{"compound": "LiScSi", "space_group": "F-43m", "method": "r2SCAN+rVV10", "volume [Å³/atom]": 20.4}
{"compound": "RhSiI", "space_group": "P4/nmm, No. 129", "method": "optB86b-vdW", "volume [Å³/atom]": 27.7}
{"compound": "LaCoSi", "space_group": "I41md", "system": "no spin", "method": "r²SCAN", "volume [Å³/atom]": 20.1}
{"compound": "KBrF6", "space_group": "Fm-3m", "method": "PBE0", "volume [Å³/atom]": 23.4}
{"compound": "ScAsO3", "space_group": "R3m, No. 160", "method": "r2SCAN+D4", "volume [Å³/atom]": 14.4}
{"compound": "antiperovskite Sr3SbN", "space_group": "Pm-3m", "method": "HSE", "volume [Å³/atom]": 27.8}
{"compound": "BaS2O7", "space_group": "Cc", "method": "HSE", "volume [Å³/atom]": 14.4}
{"compound": "ZrV2H4", "space_group": "I4_1/a, No. 88", "method": "r2SCAN+D4", "volume [Å³/atom]": 8.2}
{"compound": "BaCu2As2", "space_group": "I4/mmm", "method": "HSEsol", "volume [Å³/atom]": 19.4}
{"compound": "MnNiCuAl", "space_group": "F-43m, No. 216", "method": "r²SCAN", "volume [Å³/atom]": 12.4}
{"compound": "BaAl2O4", "space_group": "I-4, No. 82", "method": "r²SCAN", "volume [Å³/atom]": 16.0, "observed": "BaAl2O4 (P6322): volume = 14.88 Å³/atom (diffraction)"}
{"compound": "NaBaTa2O6", "space_group": "Fm-3m, No. 225", "method": "r²SCAN", "volume [Å³/atom]": 13.0}
{"compound": "Ca3Mn2NiSi3", "space_group": "P4/nmm", "method": "r²SCAN", "volume [Å³/atom]": 19.9}
{"compound": "Ag2O", "space_group": "Immm", "method": "GGA-PBE", "volume [Å³/atom]": 15.2, "observed": "Ag2O (Pn-3m): volume = 17.50 Å³/atom (diffraction)"}
{"compound": "HoTm3O6", "space_group": "R-3", "method": "GGA-PBE", "volume [Å³/atom]": 14.6}
{"compound": "Y3Pd2Si3", "space_group": "Cmcm, No. 63", "method": "r²SCAN", "volume [Å³/atom]": 19.6}
{"compound": "YBiThO6", "space_group": "Imm2", "method": "r²SCAN", "volume [Å³/atom]": 13.3}
{"compound": "Ca2YbBe3Si3", "space_group": "P-6m2, No. 187", "method": "r²SCAN", "volume [Å³/atom]": 18.6}
{"compound": "K4MoO4", "space_group": "P-1, No. 2", "method": "r²SCAN", "volume [Å³/atom]": 19.3}
{"compound": "Rb3Mo2I3Br6", "space_group": "Cm, No. 8", "method": "r2SCAN+rVV10", "volume [Å³/atom]": 34.5}
{"compound": "NaHP2O6", "space_group": "Cc", "method": "r²SCAN", "volume [Å³/atom]": 13.1}
{"compound": "K3FeO3", "space_group": "C2/m, No. 12", "method": "GGA-PBE", "volume [Å³/atom]": 18.4, "observed": "volume = 18.04 Å³/atom (diffraction)"}
{"compound": "C4Cl6", "space_group": "C2", "method": "r2SCAN+rVV10", "volume [Å³/atom]": 23.3}
{"compound": "Cs3Mo2Cl9", "space_group": "R3m, No. 160", "method": "r2SCAN+U+rVV10", "volume [Å³/atom]": 29.1, "observed": "Cs3Mo2Cl9 (P63/mmc): volume = 29.07 Å³/atom (diffraction)"}